Computed values

Within PET-OMat-S (machine-learned potential), Nb$_{3}$CrMo$_{4}$ in P4/mmm (same cell size and shape as Nb$_{3}$TiMo$_{4}$) (remark: without LO-TO splitting) is found to have a highest optical phonon frequency at Γ of 277 1/cm. Within HSE, Ti$_{3}$O in Cmcm is found to have an E$_{form}$ of -1.21 eV atom⁻¹. TiPdZn$_{2}$ in Imm2 was studied in N12, where its mean density of states in a window of roughly ±0.4 eV centred on E$_{F}$ equals 0.519 states/eV per atom. Within LDA, Pb$_{3}$SnS$_{4}$ in Amm2 (+1.6% biaxial strain parallel to (001)) is found to have a cell volume per atom of 24.8 Å3/atom. Ag$_{2}$CdGeSeTe$_{3}$ in Cm (uniaxial strain ∥ [100]: +1%) was studied in Hartree-Fock, where its total energy per atom referenced to zero strain equals 0.490 meV per atom and its σ$_{uniaxial}$ (tensile > 0) equals 0.430 GPa. Ga$_{3}$B$_{4}$As$_{7}$ in R3m was studied in GGA-PBEsol, where its C$_{33}$ equals 240.6 GPa, its C$_{44}$ equals 58.17 GPa, its ν$_{H}$ equals 0.219, its empirically estimated Vickers hardness equals 10.07 GPa, its aggregate compressional wave velocity V$_{P}$ equals 5.889 km/s and its shear sound speed (polycrystalline) equals 3.531 km/s. Within GGA-PBEsol, MgZn4O5 in I-4 is found to have a Θ$_{D}$ (elastic) of 413.1 K. GeAsSe in Pnna (+2.25% uniaxial strain along [010]) was studied in r²SCAN+D3(BJ), where its maximum distance from As to its first-shell neighbors equals 2.471 Å and its average lateral strain equals -0.635 %. CaIrB in P-6m2 was studied in LDA (VWN), where its mean density of states in a window of roughly ±0.2 eV centred on E$_{F}$ equals 0.343 states/eV per atom and its mean carrier speed at the Fermi energy equals 5.437 10⁵ m/s. Within GGA-PBEsol, TiMnRhGe in F$\bar{4}$3m (biaxially strained by +1.6% in the (001) plane, cell otherwise fixed) (remark: without LO-TO splitting) is found to have a highest optical phonon frequency at Γ of 253 1/cm. Ir$_{3}$PtGa$_{4}$ in P4/mmm was studied in optB88-vdW, where its mean density of states in a window of roughly ±0.2 eV centred on E$_{F}$ equals 0.244 states/eV per atom. Within WC, V2Sn in I4/mmm (+2% biaxial strain in the (100) plane, other dimensions held) is found to have a mean density of states in a window of roughly ±0.2 eV centred on E$_{F}$ of 0.700 states/eV per atom and a mean carrier speed at the Fermi energy of 3.146 10⁵ m/s. ZrWCoSi2 in F222 was studied in HSE (remark: doubtful), where its cell volume per atom equals 15.3 Å3/atom. Zn$_{5}$S$_{3}$SeTe in R3m was studied in HSE, where its conduction-band effective mass equals 0.17 m_e. Within r²SCAN, LiHTe in Ama2 is found to have a calculated E$_{g}$^dir of 2.487 eV. Within AM05, MgCdO2 in C2/c is found to have a calculated E$_{g}$^dir of 1.225 eV. H$_{3}$OCl in R3m was studied in DD-RSH-CAM, where its calculated bandgap energy equals 9.31 eV. Within GGA-PBEsol, LaPdSb in F$\bar{4}$3m is found to have a cell volume per atom of 25.6 Å3/atom. Within r²SCAN+D3(BJ)-ATM, Zn$_{2}$SiO$_{4}$ in I$\bar{4}$2d (external pressure of 6 GPa) is found to have a cell volume per atom of 10.8 Å3/atom. In the lab, Zn2SiO4 (R-3) at ambient pressure shows a volume of 12.52 Å³/atom (diffraction). Within r²SCAN+rVV10, BP in P-6m2 (-3% uniaxial strain along [1-100], other dimensions held) is found to have an average nearest-neighbor distance of 1.809 Å, a smallest first-neighbour distance of phosphorus of 1.809 Å and a maximum distance from P to its first-shell neighbors of 1.827 Å. Sc$_{6}$PtAuIn$_{4}$ in I4/mmm was studied in r²SCAN+rVV10+SOC, where its E$_{form}$ equals -0.74 eV atom⁻¹. Within r²SCAN+D4, In2S3 in R-3c (-0.5% biaxial strain in the (10-10) plane) is found to have a cell volume per atom of 22.0 Å3/atom. In experiments on unstrained In2S3 (R-3c), the volume is 21.83 Å³/atom (diffraction). LaBiRuAlO$_{6}$ in R3 (external pressure of 6 GPa) was studied in r²SCAN, where its lattice parameter a equals 5.542 Å, its unit-cell parameter c equals 12.79 Å, its density ρ equals 8.379 g cm⁻³, its average nearest-neighbor distance equals 2.001 Å and its volumetric strain equals -3.058 %. SrMg$_{3}$Cd$_{2}$ in P6/mmm was studied in GGA-PBEsol, where its C$_{33}$ equals 82.32 GPa, its C$_{44}$ equals 24.99 GPa, its ħω_p (directional average) equals 5.130 eV, its c-axis Drude plasma frequency equals 5.369 eV, its ρ$_{0λ}$ averaged over transport directions equals 14.27 10⁻¹⁶ Ω m² and its (ρλ)_c equals 14.20 10⁻¹⁶ Ω m².